Calculated properties

Compound & Symmetry & System & Method & Remark & Result & observed \\
\hline
211 MAX phase AlCHf$_{2}$ & - & - & rev-vdW-DF2 & - & volume per atom 16.4 Å3/atom & - \\
CN$_{4}$Ti$_{4}$V & R3m & +0.75% biaxial strain in the (0001) plane & DFT-PBE & - & volume per atom 9.6 Å3/atom & - \\
Ag$_{4}$BrN & P-43m & - & revPBE & - & volume per atom 26.8 Å3/atom & - \\
Cl$_{12}$Cs$_{4}$LiNaSb$_{2}$ & I4/mmm & - & DFT-PBEsol & - & computed minimum direct band gap 1.134 eV & - \\
As$_{2}$NiO$_{6}$ & P-31m & - & r²SCAN+rVV10 & - & net spin moment 0.22 μB per atom & - \\
AlCeGe & I4$_{1}$md & - & DFT-PBEsol & - & volume per atom 21.6 Å3/atom & - \\
ordered In$_{0.5}$Al$_{0.5}$Sb & P3m1 & -0.75% uniaxial strain along [11-20] & DFT-r2SCAN & - & volume per atom 32.1 Å3/atom & - \\
HfO$_{2}$ & P4$_{2}$/nmc & +2% uniaxial strain along [001], other dimensions held & GW (G₀W₀@PBE) & - & computed VBM–CBM gap 6.29 eV & HfO2 (phase not stated): band gap = 6.0 eV (gate oxide) \\
ordered EuS$_{0.5}$Te$_{0.5}$ & P4/mmm & -2% uniaxial strain along [001] & DFT-PBE & doubtful & near-Fermi-level density of states (DOS, window half-width ≈ 0.2 eV) 0.686 states/eV per atom; near-E$_{F}$ spin polarization 83.88 % & - \\
NaCl-type GaN & - & +0.8% uniaxial strain along [111] & DFT-r2SCAN & - & direction-averaged hole mass m$_{h}$ (harmonic mean) 0.633 m0; E$_{strained}$ − E$_{unstrained}$ 0.972 meV/atom; uniaxial stress (tension positive) 4.149 GPa & unstrained GaN (wurtzite, P63mc): hole mass = 0.8 m_e \\
Y3ScO6 & P3m1 & - & DFT-HSE06 & - & computed minimum direct band gap 5.858 eV & - \\
AlFeO$_{3}$ & R32 & at 4 GPa & HSE03 & - & computed minimum direct band gap 3.642 eV; largest on-site spin moment 3.911 μ_B & - \\
As$_{2}$CdPt & R3m & - & PET-MAD-S 1.6 (machine-learned potential) & - & volume per atom 24.4 Å3/atom & - \\
carobbiite (FK) & - & at 2.5 GPa & DFT-r2SCAN & - & a-axis lattice constant 5.212 Å; density ρ 2.726 g/cm^3; mean nearest-neighbor separation 2.606 Å; shortest F nearest-neighbour distance 2.606 Å; first-shell F bond distance (max.) 2.606 Å; volumetric change -5.819 % & FK (Fm-3m) at ambient pressure: a = 5.34 Å (298 K, x-ray diffraction); FK (rock salt, Fm-3m) at ambient pressure: density = 2.52 g/cm³ (measured specific gravity) \\
O$_{4}$PdTlY & I4mm & on the lattice of YPdInO4 & DFT-PBE & - & mean nearest-neighbor separation 2.145 Å; mean bond length between the Tl site and its 4 nearest neighbours 2.290 Å & - \\
VMoSSeTe2 & P3m1 & - & DFT (LDA) & - & near-Fermi-level density of states (DOS, window half-width ≈ 0.4 eV) 0.412 states/eV per atom; near-E$_{F}$ spin polarization -15.39 %; largest on-site spin moment 0.529 μ_B & - \\
ordered Al$_{0.75}$In$_{0.25}$ & Pm-3m & -0.75% biaxial strain in the (111) plane & MACE-MPA-0 (machine-learned potential) & - & E$_{strained}$ − E$_{unstrained}$ 0.454 meV/atom; direction-averaged in-plane stress σ$_{ip}$ (positive for tension) -0.535 GPa & - \\
InN$_{4}$Sc$_{2}$Y & I-4m2 & +0.75% biaxial strain in the (001) plane & DFT-r2SCAN & - & volume per atom 12.7 Å3/atom & - \\
ZrSi2 & Cmcm & +0.5% biaxial strain in the (001) plane & SevenNet-l3i5 (machine-learned potential) & - & volume per atom 17.0 Å3/atom & unstrained ZrSi2 (Cmcm): volume = 16.79 Å³/atom (diffraction) \\
fluorite-type BaCl$_{2}$ & - & - & DFT-PBE & - & direction-averaged hole mass m$_{h}$ (harmonic mean) 1.265 m0 & - \\
PtSeTe & P3m1 & at 1 GPa & PBE+D3(BJ) & - & volume per atom 21.5 Å3/atom & - \\
InLiO$_{2}$ & P4$_{1}$2$_{1}$2 & - & DFT (LDA) & - & computed minimum direct band gap 1.760 eV & - \\
CrFeHgZn & P4mm & at 6 GPa & RPBE & not the ground state; doubtful: it relaxed to a cell whose proportions differ from the given one's by over 8% & computed VBM–CBM gap 0.00 eV & - \\
ordered W$_{0.25}$Mo$_{0.75}$O$_{3}$ & - & ultrathin sheet, -2% biaxial strain in its plane & HSE06@PBE & doubtful & conduction band minimum below the vacuum level 6.83 eV & - \\
PtAu & P4/mmm & +0.5% biaxial strain in the (110) plane & revPBE & - & near-Fermi-level density of states (DOS, window half-width ≈ 0.2 eV) 0.813 states/eV per atom; average electron speed at the Fermi level 4.808 10⁵ m/s; E$_{strained}$ − E$_{unstrained}$ 0.152 meV/atom; direction-averaged in-plane stress σ$_{ip}$ (positive for tension) 0.458 GPa & - \\
ordered NbS$_{1.5}$Te$_{0.5}$ & P3m1 & - & MACE-MPA-0 (machine-learned potential) & doubtful: it includes the strain energy of another functional's geometry & E$_{f}$ -0.83 eV per atom & - \\
ordered In$_{0.125}$Al$_{0.875}$N & Cmmm & - & DFT-PBEsol & - & volume per atom 8.9 Å3/atom & - \\
PbS$_{5}$Sn$_{4}$ & I4/mmm & on the lattice of PbSn4Se5 & DFT-HSE06 & - & computed minimum direct band gap 0.353 eV & - \\
Al$_{2}$Co$_{2}$TiW & C222$_{1}$ & - & DFT-PBE & - & density ρ 8.368 g/cm^3; mean nearest-neighbor separation 2.512 Å; a-axis lattice constant 6.816 Å; cell parameter along the b axis 6.824 Å; unit-cell edge length c 6.886 Å & - \\
Co$_{2}$CuNi & Imm2 & +2.4% shear strain between [100] and [010] & DFT-r2SCAN & - & computed VBM–CBM gap 0.00 eV & - \\
AlInN$_{3}$Y & I4mm & at 7.5 GPa & PBE0@PBE & - & computed minimum direct band gap 2.877 eV & - \\
Co3S4 & Fd-3m & +1.6% uniaxial strain along [001] & PET-MAD-S 1.6 (machine-learned potential) & - & volume per atom 14.2 Å3/atom & unstrained Co3S4 (Fd-3m): volume = 14.84 Å³/atom (diffraction) \\